DFT results

## Ba2CuTeO6 (space group C2/m, #12)
DFT (PBEsol) results
maximum spin magnetic moment on a single atom: 0.592 μB

## CaBi2ZrO6 (space group R3, #146), Zr_Bi^0 (site 2 of 2), 30-atom host supercell
WC results
remark: doubtful: differences from other cells or methods may come from unequal k-meshes, smearings or other settings
maximum spin magnetic moment on a single atom: 0.225 μB

## Bi2Fe4SO8 (space group Pm, #6), closely spaced impurity pair
DFT (r2SCAN) results
remark: not the ground state
maximum spin magnetic moment on a single atom: 4.019 μB

## CdNiF4 (space group Cmmm, #65), (010)-oriented surface, 10.4 Å thick film
vdW-DF2 results
maximum spin magnetic moment on a single atom: 1.698 μB

## Ba2ZnO3 (space group C2/c, #15), Mn_Zn, substituted fraction x = 1/4
DFT (r2SCAN) results
remark: doubtful: differences from other cells or methods may come from unequal k-meshes, smearings or other settings
maximum spin magnetic moment on a single atom: 3.973 μB

## Fe2Co3, (0001) film, about 8 Å thick ({111} on the underlying cubic axes), with Mn for the outermost Co
hybrid DFT (HSE06) results
maximum spin magnetic moment on a single atom: 4.231 μB

## manganese gallium oxide (space group C2/m, #12), (110)-oriented surface, 5.7 Å thick film
N12 results
remark: not the ground state
maximum spin magnetic moment on a single atom: 4.387 μB

## MnBi2Te4 (space group P-1, #2)
r2SCAN0 results
remark: not the ground state
maximum spin magnetic moment on a single atom: 4.720 μB
measured: MnBi2Te4 (R-3m): ordered moment = 4.04 μB (for Mn, 10 K, neutron powder diffraction)

## rhombohedral neodymium oxide fluoride
DFT (r2SCAN) results
maximum spin magnetic moment on a single atom: 2.673 μB

## TiAl2Cl8 (space group C2/c, #15)
DFT-LDA results
maximum spin magnetic moment on a single atom: 1.394 μB

## LiLa2FeO6 (space group R-3, #148)
vdW-DF-C09 results
remark: not the ground state
maximum spin magnetic moment on a single atom: 2.252 μB

## MnNi2S6 (space group C2/m, #12), two-dimensional crystal, thickness 1 layer
DFT-LDA results
maximum spin magnetic moment on a single atom: 2.655 μB